Bi₈AuPd (C222, #21), under biaxial strain of -1% in the (100) plane by DFT (r2SCAN) → longest Au–X distance (X = first-shell neighbor) 3.106 Å, strain perpendicular to the (100) plane 1.058 %
GeO2 (C2/c) by DFT-PBE → volume per atom 16.6 Å³/atom [experiment: GeO2 (P42/mnm): volume 9.22 Å³/atom (diffraction)]
NiPtSi₂ (Pmn2₁, #31) by DFT (r2SCAN) → electronic density of states near the Fermi level (within about 0.2 eV) 0.263 states/eV per atom
GaInAsSb (P3m1, #156) by PET-OMat-S (machine-learned potential) → volume per atom 30.2 Å³/atom
ZnCr₂O₄ (zinc chromite) (I4₁/amd, #141), under biaxial strain of +2.25% in the (001) plane by TASK → max. atomic spin moment m_s 2.847 μ_B
TaPb₂ScO₆ (Pmm2, #25), (001) plane strained biaxially by +2%, remaining dimensions unchanged by DFT-PBEsol (remark: doubtful) → direction-averaged hole mass m_h (harmonic mean) 0.787 m_e
NbAs₂ (niobium diarsenide) (C2/m, #12) by DFT-PBEsol → volume per atom 17.7 Å³/atom [experiment: volume 18.01 Å³/atom (295 K, diffraction)]
Hf₃Si₃N₈ (R3, #146) by DFT-PBEsol → bulk modulus B_0 161 GPa
wurtzite cadmium selenide, under biaxial strain of +0.8% in the (0001) plane by DFT-PBEsol → unit-cell parameter a 4.343 Å, length of lattice vector c 6.979 Å, theoretical density 5.577 g/cc, ⟨d_NN⟩ 2.645 Å, shortest Se–X distance (X in the first shell) 2.645 Å, longest Se–X distance (X = first-shell neighbor) 2.646 Å [experiment: unstrained CdSe (wurtzite, P63mc): a = 4.3, c = 7.002 Å, density 5.63 g/cm³]
NbTi₂N₃ (P-3m1, #164) by SevenNet-l3i5 (machine-learned potential) → volume per atom 10.1 Å³/atom
GdScO3 (Pnma), +3% uniaxial strain along [100], other dimensions held by PET-OMat-S (machine-learned potential) → E_strained − E_unstrained 10.18 meV per atom, uniaxial stress σ (positive in tension) 8.323 GPa
Fe2CoNiB2 (Fmm2), +1.5% biaxial strain in the (001) plane by DFT (LDA) (remark: doubtful) → total magnetic moment per atom 0.65 μB/atom
Zn₃Mg₂O₅ (Imm2, #44) by DFT (LDA) → CBM effective mass 0.25 m_e
ZnGa₂S₄ (zinc thiogallate) (Aem2, #39) by PBE0 → computed E_g 3.89 eV
YScBN3 (Imm2) by DFT-PBEsol (remark: doubtful) → direction-averaged hole mass m_h (harmonic mean) 1.155 m_e
LaFeO3 (Pm-3m) by DFT-PBEsol → electronic density of states near the Fermi level (within about 0.2 eV) 0.477 states/eV per atom, degree of spin polarisation around E_F -62.77 %, max. atomic spin moment m_s 2.438 μ_B [experiment: LaFeO3 (Pnma): ordered moment 4.6 μB (for Fe)]
Nb₃AsP₂ (Imm2, #44), uniaxial strain ε = +2% along [100] by PET-OMat-S (machine-learned potential) → volume per atom 16.8 Å³/atom
Co3Pt2Cu3 (P4mm), -1% biaxial strain in the (001) plane by DFT (LDA) → electronic density of states near the Fermi level (within about 0.2 eV) 0.897 states/eV per atom, degree of spin polarisation around E_F -51.42 %, max. atomic spin moment m_s 1.617 μ_B
AgTaO₃ (silver tantalate) (Pm-3m, #221), (001) plane strained biaxially by -3%, remaining dimensions unchanged by DFT (LDA) → computed E_g 1.73 eV
CdZnSe2 (P3m1) by WC → computed min. direct gap 0.472 eV [experiment: CdZnSe2 (alloy, F-43m): band gap 2.1 eV (experimental value quoted from Adachi's 2009 compilation)]
ZnAg₂Li₄Ge (R3m, #160) by MACE-MPA-0 (machine-learned potential) → E_form -0.27 eV per atom
Ruddlesden-Popper barium orthostannate (I4/mmm, #139), under biaxial strain of -1.5% in the (110) plane by PBE0@PBE → computed E_g 5.27 eV
CeBaNaAsO₆ (F-43m, #216), under biaxial strain of -4.5% in the (001) plane by DFT-PBEsol (remark: without LO-TO splitting) → ω_max(Γ) 873 cm-1
Na₄H₃F (P4/mmm, #123), sheared by +0.75% between the [110] and [001] axes by PBEsol0 → computed min. direct gap 6.533 eV
CdTeMoO6, sheet, +1.5% uniaxial strain in its plane, at right angles to a shortest lattice vector by DFT (LDA) → computed E_g 3.05 eV
ZrHf₃S₈ (P-3m1, #164), using the Hf₃TiS₈ cell parameters by rVV10 → direction-averaged hole mass m_h (harmonic mean) 0.621 m_e
Co3NiSi8 (Cmmm), +1.6% biaxial strain in the (001) plane by GFN1-xTB (tight binding) → E_strained − E_unstrained 4.106 meV per atom, average in-plane normal stress (+ tensile, − compressive) 2.642 GPa
Ge₂SbAsTe₅ (P3m1, #156) by DFT (LDA) (remark: doubtful: the gap is so narrow that the bands may be inverted) → CBM effective mass 0.11 m_e
In2Si2O7 (C2/m) by rev-vdW-DF2 → CBM effective mass 0.35 m_e
In₉Co₂K (P6/mmm, #191), under biaxial strain of +1.5% in the (10-10) plane by DFT (r2SCAN) → volume per atom 23.9 Å³/atom [experiment: unstrained In9Co2K (P6/mmm): volume 23.63 Å³/atom (293 K, diffraction)]
Pb₃Ge₅S₃Se₅, atomically thin sheet, using the Sn₃Ge₅S₃Se₅ cell parameters by HSEsol (remark: doubtful) → ionisation energy 5.36 eV
Os₄VHf (P6₃/mmc, #194) by DFT-PBE → computed lowest unoccupied minus highest occupied band energy on the Brillouin-zone sampling grid (can exceed the band gap, 0 if smaller than 0.1 eV) 0.00 eV